DFT results

formula	symmetry	system	measured	functional	volume [Å³/atom]
trigonal BaMgHg2Al2	P-3m1	-	-	r²SCAN	25.0
monoclinic Mg2ZrIn	C2/m	-	-	HSE12s	21.4
monoclinic Sb2Te2O7	C2/m	-	-	HSE	17.6
tetragonal Mn2CoIn	P4mm	-	-	MACE-MPA-0 (machine-learned potential)	13.8
monoclinic PtPdIn	C2/m	-	-	MACE-MPA-0 (machine-learned potential)	17.0
rhombohedral NbO	R-3m	-	NbO (Pm-3m): volume 12.44 Å³/atom (diffraction)	HSE	10.6
rhombohedral Ga5In2As4Sb3	R3m	-	-	LDA	26.2
rhombohedral Al5P2AsSb2	R3m	-	-	r²SCAN+SOC	24.4
rhombohedral InGaZnO4	R3m	(0001) in-plane biaxial strain of +2%	-	optPBE-vdW	12.5
hexagonal Sc2SbBi	P63/mmc	at 4 GPa	-	optB86b-vdW	24.7
B2 TiCu	-	-	TiCu (P4/mmm): volume 14.08 Å³/atom (diffraction)	r²SCAN	14.3
V4Mo3W	Fmmm	-	-	r²SCAN+SOC	14.4